Calculated properties

CsCl-type CsI in Pm-3m, no. 221 | PBE (remark: without LO-TO splitting) | top optical phonon: 46 cm⁻¹ [experiment: highest zone-centre phonon 63.71 cm⁻¹ (measured phonon dispersion)]
NaMgAs in P4/nmm, no. 129, under uniaxial strain of +1.5% in the [001] direction, other dimensions fixed | PBE (remark: without LO-TO splitting) | top optical phonon: 301 cm⁻¹
wurtzite MgO in P63mc, no. 186, uniaxial strain ∥ [1-100]: -2.4% | MACE-MPA-0+D3(BJ) (machine-learned potential) (remark: without LO-TO splitting) | top optical phonon: 537 cm⁻¹ [experiment: unstrained MgO (rocksalt, Fm-3m): highest zone-centre phonon 396.5 cm⁻¹ (single crystal, 295 K, infrared reflectance)]
BaFI in F-43m | PBEsol (remark: without LO-TO splitting) | top optical phonon: 126 cm⁻¹
Al2NP in R3m, no. 160 | LDA (remark: without LO-TO splitting) | top optical phonon: 655 cm⁻¹
NaSbOSe in R3m | PBEsol (remark: without LO-TO splitting) | top optical phonon: 283 cm⁻¹
WSiC2 in P63mc, no. 186 | PBE (remark: without LO-TO splitting) | top optical phonon: 765 cm⁻¹
ZnZrCSe in P3m1 | PET-OMAD-S+D3(BJ) (machine-learned potential) (remark: without LO-TO splitting) | top optical phonon: 618 cm⁻¹
GaSb3N4 in P-43m, no. 215 | PET-OMAD-S (machine-learned potential) (remark: without LO-TO splitting) | top optical phonon: 463 cm⁻¹
zinc-blende AlN, uniaxial strain ∥ [111]: +0.75% | PBE (remark: without LO-TO splitting) | top optical phonon: 640 cm⁻¹ [experiment: AlN (F-43m): highest zone-centre phonon 646 cm⁻¹ (film, infrared spectroscopic ellipsometry)]
Hf2SSe3 in P3m1, no. 156, (0001) in-plane biaxial strain of -1.5%, no out-of-plane cell relaxation | MACE-MPA-0+D3(BJ) (machine-learned potential) (remark: without LO-TO splitting) | top optical phonon: 315 cm⁻¹
Cu2GaAlO4 in C2/m | MACE-MPA-0+D3(BJ) (machine-learned potential) (remark: without LO-TO splitting) | top optical phonon: 695 cm⁻¹
La2MoSbS2 in P-4m2, no. 115 | MACE-MPA-0 (machine-learned potential) (remark: without LO-TO splitting) | top optical phonon: 217 cm⁻¹
Cu2Co3 in P-3m1, no. 164 | EAM (force field) (remark: without LO-TO splitting) | top optical phonon: 298 cm⁻¹
L10 FePt, +1.6% biaxial strain parallel to (001) | SevenNet-0 (machine-learned potential) (remark: without LO-TO splitting) | top optical phonon: 146 cm⁻¹
GeSi3 in P3m1, -0.8% uniaxial strain along [0001] | Tersoff (force field) (remark: without LO-TO splitting) | top optical phonon: 520 cm⁻¹ [experiment: Si0.75Ge0.25 (diamond-type random alloy, Fd-3m): highest zone-centre phonon 502 cm⁻¹ (film, 300 K, Raman scattering)]
Mg2GeSiN4 in Pc, no. 7, under 2.5 GPa | r2SCAN (remark: without LO-TO splitting) | top optical phonon: 907 cm⁻¹
hcp Ir in P63/mmc | r2SCAN (remark: without LO-TO splitting) | top optical phonon: 193 cm⁻¹
NaCl-type BaO, under 2 GPa | PBEsol (remark: without LO-TO splitting) | top optical phonon: 109 cm⁻¹ [experiment: BaO (Fm-3m) at ambient pressure: highest zone-centre phonon 146 cm⁻¹ (infrared TO mode)]
Co2P in Fm-3m, no. 225 | PBE (remark: without LO-TO splitting) | top optical phonon: 400 cm⁻¹
PbMgO2 in P4/nmm, no. 129 | PBE (remark: without LO-TO splitting) | top optical phonon: 526 cm⁻¹
ZnCdO2 in P4/mmm, no. 123, (100) in-plane biaxial strain of +3.6%, no out-of-plane cell relaxation | r2SCAN (remark: without LO-TO splitting) | top optical phonon: 413 cm⁻¹
CdSiNSb in P3m1 | PBE (remark: without LO-TO splitting) | top optical phonon: 836 cm⁻¹
W4CoCu in R-3m, no. 166 | PET-OMat-S (machine-learned potential) (remark: without LO-TO splitting) | top optical phonon: 255 cm⁻¹